Calculated properties

According to optB88-vdW, a two-dimensional (2D) nanosheet of 3R-MoSSe (R3m, No. 160) (1 layer) (remark: doubtful) has an ionization energy of 5.55 eV.

According to hybrid DFT (HSE06), the Te(Cl) defect in Na3OCl (Pm-3m, No. 221) (1 in 8) has a computed widest gap near the Fermi level of 2.791 eV, a computed gap between filled and empty levels of 0.459 eV, a net spin moment of the cell of 1 μB and a largest spin moment on one atom of 0.278 μB.

At the r2SCAN+SOC level, Cd2Zn4S3Te3 (Cm, No. 8) (remark: doubtful: it includes the strain energy of another functional's geometry) shows a formation energy of -0.67 eV per atom.

At the DFT (PBE) level, Mo3Co2Si3 (Cmcm, No. 63) shows a volume of 13.1 Å³ per atom.

At the DFT (r2SCAN) level, the (010) facet of SnSi5 (Imm2, No. 44) (11.9 Å film, hydrogen-capped) shows an ionization energy of 4.40 eV.

According to DFT (r2SCAN), the In(Sn) defect in SnSi2 (I-4m2, No. 119) (1 in 10) has a substitution energy of 0.60 eV.

According to MACE-MPA-0 (machine-learned potential), the (001) surface of Cr2TiS4 (C2/m) (5.3 Å film) has a surface energy of 0.29 J/m².

At the DFT (PBE) level, CoNi3Ge2Si2 (Pm, No. 6) shows a density of states within about 0.4 eV of the Fermi level of 0.314 states/eV per atom.

At the HSE06@PBE level, the (10-10) facet of w-AlN (8.1 Å film) shows a computed smallest direct gap of 3.905 eV. Measurements on bulk AlN (hexagonal, P63mc) find a band gap of 6.28 eV (0 K).

According to DFT (r2SCAN), P substituting for Si (site 1 of 3) in 6H-SiC (P63mc) (16.7% P) has a computed gap between filled and empty levels of 0.000 eV.

At the PBEsol+D3 level, the (100) surface of HgMg2SeTe2 (Imm2) (9.0 Å film) (remark: doubtful: it includes the strain energy of another functional's geometry) shows a surface energy of 0.47 J/m².

At the DFT (PBEsol) level, Bi2O2Se (I4/mmm, No. 139) shows a formation energy of -1.01 eV per atom. In the lab, Bi2O2Se (I4/mmm) shows a formation enthalpy of -0.9072 eV/atom (298 K, temperature dependence of measured decomposition pressure).

At the PET-OMat-S+D3(BJ) (machine-learned potential) level, WSeTe (Pm, No. 6) shows a volume of 22.5 Å³ per atom.

At the r2SCAN+rVV10 level, LaCuSb2 (P4/nmm) shows a density of states within about 0.2 eV of the Fermi level of 0.292 states/eV per atom.

According to PBE+D3(BJ), Hf3TiS8 (P2/m) has a volume of 20.8 Å³ per atom.

At the PW91 level, the As(S) defect in sulvanite-type Cu3TaS4 (25% As) shows a computed widest gap near the Fermi level of 1.628 eV and a computed gap between filled and empty levels of 0.000 eV. Measurements on undoped Cu3TaS4 (P-43m) find a band gap of 2.75 eV (powder, optical measurement).

According to DFT (PBE), TaNbN2 (P-6) has a density of states within about 0.4 eV of the Fermi level of 0.118 states/eV per atom.

At the vdW-DF-C09 level, ZrTi5N6 (C2/m, No. 12) shows a density of states within about 0.4 eV of the Fermi level of 0.392 states/eV per atom.

At the DFT (PBEsol) level, the (111) facet of Zr3Cd (Pm-3m, No. 221) (7.6 Å film) shows a mean distance to the nearest neighbour of 3.046 Å, a distance between the film's outermost nuclei of 5.123 Å and a shortest distance between two atoms of 3.026 Å.

At the PBE+D3(BJ) level, Ge substituting for Sb (5-fold site) in Sb2Se3 (Pnma) (1 in 16) shows a computed widest gap near the Fermi level of 0.698 eV and a computed gap between filled and empty levels of 0.000 eV. Experimentally, undoped Sb2Se3 (Pnma) has a band gap of 1.2 eV (300 K).

At the DFT (LDA) level, Al3In (Pm-3m, No. 221) shows a density of states within about 0.4 eV of the Fermi level of 0.439 states/eV per atom and an energy of mixing from Al and In in the Fm-3m structure of 131.4 meV/atom.

At the HSE06@PBE level, the (11-20) surface of wurtzite MgO (P63mc) (6.6 Å film) shows a computed band gap of 4.67 eV. Experimentally, bulk MgO (Fm-3m) has a band gap of 7.7 eV (approximate).

According to r2SCAN+rVV10, GaAlO3 (Cm) has a volume of 9.9 Å³ per atom.

At the DFT (PBE) level, the (10-10) facet of CaMgS2 (R-3m, No. 166) (4.5 Å film) shows a surface energy of 0.72 J/m².

At the DFT (PBEsol) level, Co2PtAl (Pmmm, No. 47) shows a magnetic moment of 0.61 μB per atom.

According to DFT (PBE), the (010) facet of SrGa2Al2 (C2/m, No. 12) (8.8 Å film) (remark: doubtful: it includes the strain energy of another functional's geometry) has a surface energy of 0.71 J/m².

According to optB88-vdW, the (110) facet of HfTiGe2Si2 (F222, No. 22) (6.5 Å film) has a work function of 4.68 eV.

According to SCAN, the C(N) defect (next to 6 Ti) in ZrTi3Nb2N6 (P4/mmm, No. 123) (16.7% C) has a density of states within about 0.4 eV of the Fermi level of 0.385 states/eV per atom.

According to BLYP, the (010) facet of ScAlN2 (C2/m, No. 12) (6.0 Å film) has an electron affinity of 2.02 eV.

According to DFT (PBE), the (100) facet of LuNi2B2C (I4/mmm, No. 139) (3.5 Å film) has a work function of 4.51 eV.

According to HSE06@PBE, the (010) facet of InAlGa2P4 (Cm, No. 8) (9.9 Å film) has a computed smallest direct gap of 2.433 eV.

According to DFT (r2SCAN), a neutral In-on-Sc antisite in ScCu2InO4 (P2/m) (32-atom cell) has a computed widest gap near the Fermi level of 1.333 eV and a computed gap between filled and empty levels of 1.333 eV.